DFT results

HPS₅Zn₂ in #2
functional: HSE06@PBE
calculated band gap E_g: 3.31 eV

Hg₅Se₄Te₄Zn₃ in #156, Cm order with 50% unlike pairs
functional: revTPSS
remark: doubtful: it includes the strain energy of another functional's geometry
ΔH_f: -0.23 eV atom⁻¹

GdPdSn2 in P4/nmm
functional: LDA (VWN)
density of states within about 0.2 eV of the Fermi energy: 0.625 states/eV per atom
spin polarization around the Fermi energy: -17.66 %
maximum local spin moment: 6.954 Bohr magnetons

Al₃Mo₂Nb₄ in #164
functional: MACE-MPA-0 (machine-learned potential)
single-crystal elastic constant C44: 52.80 GPa
Poisson's ratio from the Hill-averaged bulk and shear moduli: 0.399
polycrystalline P-wave velocity: 5.878 km s⁻¹
shear sound speed (polycrystalline): 2.412 km s⁻¹
Θ_D (elastic): 320.1 K

VMoPd8 in P4/m
functional: r2SCAN+rVV10
density of states within about 0.2 eV of the Fermi energy: 0.818 states/eV per atom

Cu₃NiPt in #44
functional: EAM (force field)
softest optical mode frequency at q = 0 (negative if unstable): 68.82 cm-1

PSc in #194, started as NiAs type
functional: AM05
ΔH_f: -1.38 eV atom⁻¹
observed: PSc (Fm-3m): formation enthalpy -343 kJ/mol (298 K, Knudsen effusion at 1767-2209 K)

Hg2Zn3Se4Te in Imm2
functional: Stillinger-Weber (force field)
V/N: 25.8 Å³ per atom

CaPbTeO6 in P312
functional: DD-PBE0
calculated lowest direct bandgap: 4.189 eV

AgBrO₂Sr₂ in #166
functional: DD-r2SCANH
calculated lowest direct bandgap: 5.342 eV
median energy of optical transitions: 10.14 eV

TiMo8 in I4/mmm
functional: GGA-PBEsol
single-crystal elastic constant C33: 464.6 GPa
single-crystal elastic constant C44: 96.39 GPa
Poisson's ratio from the Hill-averaged bulk and shear moduli: 0.307
polycrystalline P-wave velocity: 6.473 km s⁻¹
shear sound speed (polycrystalline): 3.418 km s⁻¹
Θ_D (elastic): 458.2 K

CaC2 in P-1
functional: r2SCAN+rVV10
V/N: 15.8 Å³ per atom
observed: volume 16.32 Å³/atom (diffraction)